ordered Sn$_{0.75}$Ge$_{0.25}$O$_2$ (space group Pmmm) was studied in PBE, where its mean atomic volume equals 11.9 Å3/atom.
Pb$_3$Ti$_2$SnO$_9$ (space group P4mm) (+1.5% biaxial strain in the (001) plane, other dimensions held) was studied in PBEsol, where its energy difference ΔE with respect to the unstrained lattice equals 5.638 meV/atom and its average in-plane stress (σ$_{xx}$ + σ$_{yy}$)/2 (tensile > 0) equals 4.933 GPa.
Within HSE06@PBE, HgPNI2 (space group Amm2) is found to have a calculated band gap of 1.91 eV.
Within PBEsol+D3, CdGa$_2$S$_4$ (space group Fd$\bar{3}$m) is found to have a mean atomic volume of 19.5 Å3/atom. Experimentally, CdGa2S4 (I-4) has a volume of 22.37 Å³/atom (diffraction).
Within SCAN, TiMoRe$_2$ (space group Fm$\bar{3}$m) (-1% biaxial strain in the (110) plane) is found to have a DOS within ~0.2 eV of E$_F$ of 0.292 states/eV per atom, a Fermi velocity averaged over the Fermi surface of 4.507 10⁵ m/s, an energy difference ΔE with respect to the unstrained lattice of 5.516 meV/atom and an average in-plane stress (σ$_{xx}$ + σ$_{yy}$)/2 (tensile > 0) of -5.923 GPa.
ordered Zr$_{0.5}$Ti$_{0.5}$Si$_2$ (space group F222) was studied in PET-OMat-S (machine-learned potential), where its mean atomic volume equals 15.5 Å3/atom.
Within SevenNet-0 (machine-learned potential), Ba$_2$TiRuO$_6$ (space group Pmm2) is found to have a mean atomic volume of 13.3 Å3/atom.
In$_2$O$_3$ (space group Pbcn) (+0.5% biaxial strain in the (001) plane) was studied in PBE, where its mean atomic volume equals 12.9 Å3/atom. Measurements on unstrained In2O3 (R-3c) find a volume of 12.61 Å³/atom (diffraction).
Within rev-vdW-DF2, ordered W$_{0.5}$Mo$_{0.5}$Te$_2$ (space group C2/m) (+0.75% uniaxial strain along [010]) is found to have a mean atomic volume of 25.5 Å3/atom.
TiCoRu3Si10 (space group R3m) was studied in PET-OMat-S (machine-learned potential), where its mean atomic volume equals 15.0 Å3/atom.
MoReS$_4$ (space group P$\bar{6}$m2) (at 1 GPa) was studied in PBE+D3(BJ), where its mean atomic volume equals 16.6 Å3/atom.
VPtTe$_4$ (space group P2/m) (-1% biaxial strain in the (001) plane) was studied in PBE, where its net spin moment equals 0.28 μB/atom.
Within PBE, L12 MnPt$_3$ (space group Pm$\bar{3}$m) is found to have a DOS within ~0.2 eV of E$_F$ of 0.802 states/eV per atom, a Fermi velocity averaged over the Fermi surface of 3.964 10⁵ m/s, a spin polarization near the Fermi level of 22.36 %, a stiffness matrix element C12 of 174.0 GPa, a stiffness matrix element C44 of 111.1 GPa and a max. atomic spin moment m$_s$ of 3.773 μ_B. Experimentally, it has an ordered moment of 3.6 μB (Cu3Au type, for Mn, 77 K, atomically ordered).
Within PBE, ordered W$_{0.75}$Mo$_{0.25}$O$_3$ (space group P4) (+2% biaxial strain in the (001) plane) (remark: doubtful: the gap is so narrow that the bands may be crossed or inverted) is found to have a calculated band gap of 0.12 eV.
Within CHGNet 0.3.0 (machine-learned potential), zinc-blende GaAs (space group F$\bar{4}$3m) (-1% biaxial strain in the (110) plane) is found to have an energy difference ΔE with respect to the unstrained lattice of 0.472 meV/atom and an average in-plane stress (σ$_{xx}$ + σ$_{yy}$)/2 (tensile > 0) of -0.310 GPa.
Within PBEsol, beta-brass (CuZn) (remark: doubtful) is found to have a compression modulus of 139 GPa. When it is measured, the bulk modulus is 116.2 GPa (from measured elastic constants).
A sheet of Nb2Se3Te was studied in LDA, where its calculated band gap equals 0.00 eV.
Within RPBE, In$_2$Al$_3$P$_3$As$_2$ (space group R3m) is found to have a mean atomic volume of 24.9 Å3/atom.
Within PBEsol, LiNbO3-type MgSiO$_3$ is found to have a compression modulus of 231 GPa. In experiments on MgSiO3 (perovskite, Pnma), the bulk modulus is 247 GPa (single crystal, K' assumed 4, DAC single-crystal XRD).
ZnAg3 (space group Cmmm) was studied in PET-OMat-S (machine-learned potential), where its lowest ω$_{opt}$(Γ) (< 0 if imaginary) equals 30.60 cm-1.
Within PBE, Mg$_2$SnGeN$_4$ (space group Pc) (+1% biaxial strain in the (001) plane) is found to have a conduction-band effective mass of 0.20 m_e.
Within r2SCAN, Hf$_3$C$_2$ (space group P6$_3$/mmc) is found to have a mean atomic volume of 15.1 Å3/atom.
A two-dimensional structure of PbSnI$_6$ (+4.8% biaxial strain in its plane) was studied in PBEsol (remark: doubtful), where its conduction-band effective mass equals 3.04 m_e.
Within SevenNet-0 (machine-learned potential), Al$_3$P$_2$As (space group P3m1) (-1.5% uniaxial strain along [0001]) is found to have a lowest ω$_{opt}$(Γ) (< 0 if imaginary) of 83.00 cm-1.